Calculated properties

We ran r²SCAN on nitrogen-site oxygen (site 1 of 3) in YSc3In2N6 (No. 5) (1 in 18) and found that its lattice constant a is 5.668 Å, its lattice constant b is 9.857 Å, its lattice constant c is 5.629 Å, its mean distance from the doped site to its 6 nearest neighbours is 2.370 Å and its change in volume per atom is -0.060 %.
We ran r2SCAN+D3(BJ) on SnPt3S4Se4 (P3m1) and found that its lattice constant a is 3.660 Å and its lattice constant c is 21.84 Å.
When Co substituting for Ni (site 1 of 4) in NiFe (R3m) (25% Co) is calculated with PBEsol, the lattice constant a is 2.478 Å, the lattice constant c is 48.78 Å, the mean distance from the doped site to its 12 nearest neighbours is 2.479 Å and the change in volume per atom is 0.044 %.
We ran PBEsol on MgZrZnSn (No. 2) and found that its lattice constant a is 4.147 Å, its lattice constant b is 4.247 Å, its lattice constant c is 4.340 Å, its density is 6.509 g/cm³, its mean distance to the nearest neighbour is 2.967 Å and its mean distance from Zr to its 12 nearest neighbours is 3.002 Å.
We ran r²SCAN on Au substituting for Pt in MoPtNi2 (Pnma) (1 in 8) and found that its lattice constant a is 9.278 Å, its lattice constant b is 4.313 Å, its lattice constant c is 5.153 Å, its mean distance from the doped site to its 12 nearest neighbours is 2.669 Å and its change in volume per atom is 0.478 %.
When Mg2Sn3ZnO6 (No. 6) is calculated with r2SCAN+D3(BJ), the lattice constant a is 4.891 Å, the lattice constant b is 3.445 Å and the lattice constant c is 10.95 Å.
We ran r²SCAN on selenium-site sulfur (4-fold site) in zirconium diselenide (No. 29) (1 in 16) and found that its lattice constant a is 6.712 Å, its lattice constant b is 6.403 Å, its lattice constant c is 6.460 Å, its mean distance from the doped site to its 4 nearest neighbours is 2.723 Å and its change in volume per atom is -1.001 %.
We ran HSE06 on Mn substituting for Si in Si2N2O (Cmc21) (1 in 16) and found that its lattice constant a is 8.948 Å, its lattice constant b is 5.505 Å, its lattice constant c is 4.867 Å, its mean distance from the doped site to its 4 nearest neighbours is 1.817 Å and its change in volume per atom is 0.809 %.
When nitrogen-site phosphorus (site 2 of 2) in Nb7C3N4 (No. 187) (8.33% P) is calculated with r²SCAN, the lattice constant a is 3.018 Å, the lattice constant c is 20.20 Å, the mean distance from the doped site to its 6 nearest neighbours is 2.392 Å and the change in volume per atom is 2.292 %.
We ran r2SCAN+D3(BJ) on tungsten-site vanadium in TaWS4 (No. 187) (1 in 4) and found that its lattice constant a is 3.252 Å, its lattice constant c is 12.21 Å, its mean distance from the doped site to its 6 nearest neighbours is 2.376 Å and its change in volume per atom is -0.181 %.
We ran r²SCAN on potassium-site strontium in CsKO2 (No. 15) (1 in 8) and found that its lattice constant a is 7.247 Å, its lattice constant b is 7.672 Å, its lattice constant c is 6.977 Å, its mean distance from the doped site to its 4 nearest neighbours is 2.468 Å and its change in volume per atom is 4.642 %.
When sulfur-site chlorine (site 1 of 6) in Cd7HgS6Te2 (No. 156) (1 in 18) is calculated with r²SCAN, the lattice constant a is 4.309 Å, the lattice constant c is 27.99 Å, the mean distance from the doped site to its 4 nearest neighbours is 2.832 Å and the change in volume per atom is 1.410 %.
We ran PBEsol on SrCu2O3 (Cmmm) and found that its lattice constant a is 3.917 Å, its lattice constant b is 11.41 Å and its lattice constant c is 3.491 Å. Experiment gives it a = 3.931, b = 11.563, c = 3.493 Å (powder, diffraction, on the paper's own axes).
When La2Rh4Ga3Al (No. 115) is calculated with r²SCAN, the lattice constant a is 4.312 Å and the lattice constant c is 10.12 Å.
When Pb substituting for In in Zr3ZnIn2 (P4/mmm) (1 in 18) is calculated with r²SCAN, the lattice constant a is 3.121 Å, the lattice constant c is 12.80 Å, the mean distance from the doped site to its 12 nearest neighbours is 3.171 Å and the change in volume per atom is 0.246 %.
We ran PBEsol on oxygen-site nitrogen (site 1 of 4) in HfNb3O8 (No. 166) (12.5% N) and found that its lattice constant a is 3.518 Å, its lattice constant c is 34.50 Å, its mean distance from the doped site to its 4 nearest neighbours is 2.122 Å and its change in volume per atom is 0.736 %.
We ran r²SCAN on YCo3Cu2 (P6/mmm) and found that its lattice constant a is 4.856 Å and its lattice constant c is 4.129 Å.
When vanadium-site niobium (site 3 of 3) in V3WAl2C2 (No. 156) (1 in 12) is calculated with r²SCAN, the lattice constant a is 2.934 Å, the lattice constant c is 13.27 Å, the mean distance from the doped site to its 3 nearest neighbours is 2.132 Å and the change in volume per atom is 1.518 %.
When yttrium-site lutetium (next to 6 N and 2 O) in YTaN2O (No. 26) (1 in 8) is calculated with r²SCAN, the lattice constant a is 7.848 Å, the lattice constant b is 5.490 Å, the lattice constant c is 5.693 Å, the mean distance from the doped site to its 8 nearest neighbours is 2.496 Å and the change in volume per atom is -0.427 %.
We ran r²SCAN on a sheet of Nb2Mo3S7Se3 and found that its lattice constant a is 3.292 Å, its lattice constant b is 28.53 Å and its height between the outermost atoms is 3.322 Å.
We ran r²SCAN on sulfur-site selenium (site 2 of 2) in Sc4CS3 (No. 139) (1 in 12) and found that its lattice constant a is 5.108 Å, its lattice constant c is 10.31 Å, its mean distance from the doped site to its 6 nearest neighbours is 2.637 Å and its change in volume per atom is 1.119 %.
We ran r²SCAN on bismuth-site platinum (6-fold site) in pilsenite (Bi4Te3) (1 in 16) and found that its lattice constant a is 4.436 Å, its lattice constant c is 42.99 Å, its mean distance from the doped site to its 6 nearest neighbours is 2.798 Å and its change in volume per atom is -2.975 %.
We ran r²SCAN on LiBa5Nb4O15 (No. 166) and found that its lattice constant a is 5.804 Å and its lattice constant c is 35.74 Å. Experimentally, LiBa5Nb4O15 (R-3m) has a = 5.801, c = 35.675 Å (298 K, diffraction).
When Ta4InC3 (No. 194) is calculated with r²SCAN, the lattice constant a is 3.150 Å and the lattice constant c is 24.88 Å.
When yttrium-site strontium in Mg3La4Y (No. 123) (1 in 4) is calculated with r²SCAN, the lattice constant a is 3.986 Å, the lattice constant c is 16.68 Å, the mean distance from the doped site to its 14 nearest neighbours is 3.930 Å and the change in volume per atom is 1.516 %.
When zirconium-site titanium in ZrNbCu2Si4 (No. 99) (1 in 4) is calculated with r²SCAN, the lattice constant a is 3.611 Å, the lattice constant c is 8.885 Å, the mean distance from the doped site to its 12 nearest neighbours is 2.804 Å and the change in volume per atom is -1.460 %.
We ran PBEsol on Ir8Co (No. 139) and found that its lattice constant a is 8.049 Å, its lattice constant c is 3.795 Å, its density is 21.57 g/cm³, its mean distance to the nearest neighbour is 2.667 Å and its shortest distance between two atoms is 2.663 Å.
When Cl substituting for O in LaVO4 (I41/a) (3.12% Cl) is calculated with HSE06, the lattice constant a is 5.230 Å, the lattice constant c is 11.99 Å, the mean distance from the doped site to its nearest neighbour is 2.374 Å and the change in volume per atom is 2.140 %.
We ran r²SCAN on Ir substituting for Pt in SrMg2Pt (R3m) (1 in 8) and found that its lattice constant a is 4.625 Å, its lattice constant c is 17.01 Å, its mean distance from the doped site to its 7 nearest neighbours is 2.779 Å and its change in volume per atom is -0.430 %.
We ran PBEsol on BaGd2O4 (No. 227) and found that its lattice constant a is 10.01 Å.
When platinum-site aluminum in PtBr2I2 (No. 2) (1 in 6) is calculated with rVV10, the lattice constant a is 6.892 Å, the lattice constant b is 7.122 Å, the lattice constant c is 7.066 Å, the mean distance from the doped site to its 6 nearest neighbours is 2.776 Å and the change in volume per atom is 0.170 %.
We ran r²SCAN on Ag2B2SSe3 (No. 5) and found that its lattice constant a is 10.32 Å, its lattice constant b is 5.814 Å and its lattice constant c is 5.628 Å.